DFT results

## Cs3InF6 (I4/mmm), on the lattice of Cs3TlF6
HSE06 results
computed smallest direct gap: 7.204 eV
median energy of the optical transitions: 15.34 eV

## Na<sub>4</sub>CdAs<sub>2</sub> (#166), (0001)-plane biaxial strain: +2.4%, cell clamped out of plane
r2SCAN results
computed smallest direct gap: 0.980 eV

## Hg<sub>3</sub>MgS<sub>4</sub> (#38), +3.6% [001]/[010] shear strain
HSE06 results
computed smallest direct gap: 1.108 eV
energy relative to the unstrained cell: 2.767 meV/atom
shear stress: 0.976 GPa

## Rb<sub>2</sub>CsRhF<sub>6</sub> (#225)
M08-SO results
computed smallest direct gap: 8.030 eV

## K3Ba6SbAs2O3 (C2/m)
M06-SX results
computed smallest direct gap: 0.995 eV

## BiSe<sub>2</sub> (#2)
HSE12+SOC results
computed smallest direct gap: 0.672 eV

## Bi<sub>2</sub>Se<sub>2</sub>Te (#160)
r²SCAN+D3(BJ) results
computed smallest direct gap: 0.626 eV
measured: Bi2Se2Te (alloy, R-3m): band gap = 0.25 eV (ARPES at 10-80 K)

## InGa<sub>2</sub>Al<sub>3</sub>P<sub>6</sub> (#146), same cell size and shape as InGa<sub>2</sub>Al<sub>3</sub>As<sub>6</sub>
HSE06 results
computed smallest direct gap: 1.989 eV

## ZnGa<sub>2</sub>GeN<sub>4</sub> (#121)
r2SCAN results
computed smallest direct gap: 2.060 eV
measured: ZnGa2GeN4 (alloy, P63mc): band gap = 3.02 eV

## TlVF<sub>8</sub> (#38), same cell size and shape as TlNbF<sub>8</sub>
HSE06 results
computed smallest direct gap: 4.150 eV
median energy of the optical transitions: 8.473 eV

## pyrite-type SiN<sub>2</sub>, uniaxially strained by +2.4% along [001], zero transverse strain
LDA results
computed smallest direct gap: 5.530 eV

## orthorhombic I (#64)
r²SCAN+D3(BJ) results
remark: doubtful
computed smallest direct gap: 1.295 eV
measured: band gap = 1.3 eV

## Ga<sub>3</sub>AlSbAs<sub>3</sub> (#156)
HSE12s results
computed smallest direct gap: 0.346 eV

## NaAg<sub>2</sub>AlH<sub>6</sub> (#225)
r²SCANh results
computed smallest direct gap: 2.119 eV

## In<sub>2</sub>AlP<sub>2</sub>As (#8)
B3LYP results
computed smallest direct gap: 1.977 eV

## Ba<sub>2</sub>Mg<sub>2</sub>Sb<sub>3</sub> (#12)
LDA results
computed smallest direct gap: 0.317 eV